DFT results

Bi2ScSbTe6 in Pm, monoclinic by r2SCAN+rVV10 => volume per atom 33.4 Å³/atom
K2MnS2 in Ibam, orthorhombic, +0.75% uniaxial strain along [100] by PBEsol => volume per atom 26.3 Å³/atom [measured: unstrained K2MnS2 (Ibam): volume = 27.06 Å³/atom (diffraction)]
NbCoGa in P-62m, hexagonal by SevenNet-0 (machine-learned potential) (remark: doubtful: it relaxed to a cell whose proportions differ from the given one's by over 8%) => volume per atom 14.2 Å³/atom
ScNiO3 in Pnma, orthorhombic by r2SCAN (remark: doubtful: the cells may be in different spin or electronic states, so their differences needn't come from the stated change) => volume per atom 9.5 Å³/atom
Cr3B2 in P4/mbm, tetragonal by PBEsol => volume per atom 8.7 Å³/atom
AgInGa5 in P4/mmm, tetragonal, +2.4% biaxial strain in the (110) plane by HSE06 => volume per atom 20.8 Å³/atom
Na2WBr6 in Fm-3m, cubic by r2SCAN => volume per atom 29.7 Å³/atom
C6H4F8N2O6 in P-1, triclinic, at 0.5 GPa by HSE06+D3 => volume per atom 10.4 Å³/atom [measured: C6H4F8N2O6 (P-1) at ambient pressure: volume = 11.69 Å³/atom (293 K, diffraction)]
Ti6Co5Fe in Immm, orthorhombic by r2SCAN => volume per atom 13.3 Å³/atom
La3ScAl5Ga6 in F222 by PBEsol => volume per atom 20.4 Å³/atom
CaTiP2O8 in C2/m by PBEsol => volume per atom 12.2 Å³/atom
NbWRu2Ni4Si10 in C2 by PBEsol => volume per atom 14.2 Å³/atom
Zr3AlN in Cmcm, +1% uniaxial strain along [010] by LDA => volume per atom 16.8 Å³/atom
O in C2/m, monoclinic, at 6 GPa by PET-OMat-S+D3(BJ) (machine-learned potential) => volume per atom 10.1 Å³/atom
NbCo6Ni5 in Cmmm by r2SCAN (remark: doubtful) => volume per atom 11.4 Å³/atom
Zr2TiS4Se2 in P3m1, trigonal by rev-vdW-DF2 => volume per atom 22.1 Å³/atom
C28H22O2S4 in P2_1/c, monoclinic by LDA => volume per atom 9.9 Å³/atom [measured: volume = 10.96 Å³/atom (173 K, diffraction)]
C14H12N2Se4 in P-1, triclinic, at 2 GPa by HSE06+D3 => volume per atom 10.8 Å³/atom
Mo in Im-3m, +1.2% uniaxial strain along [001] by spline MEAM (force field) => volume per atom 16.0 Å³/atom [measured: unstrained Mo (Im-3m): volume = 15.58 Å³/atom (diffraction)]
Y2RePt3Si4 in P-4m2, tetragonal, +1.5% biaxial strain in the (001) plane by PET-MAD-S 1.6 (machine-learned potential) => volume per atom 17.3 Å³/atom
BaTlO3 in Pm-3m by PBEsol => volume per atom 15.6 Å³/atom
La4Ru4AlGa in C2 by PBEsol => volume per atom 21.2 Å³/atom
LiSr2AuO4 in P4/mmm, tetragonal, +2% biaxial strain in the (001) plane by SevenNet-0 (machine-learned potential) => volume per atom 14.9 Å³/atom
TiRh2Al5 in Cm, monoclinic, +0.8% uniaxial strain along [001] by PET-MAD-S 1.6 (machine-learned potential) => volume per atom 15.0 Å³/atom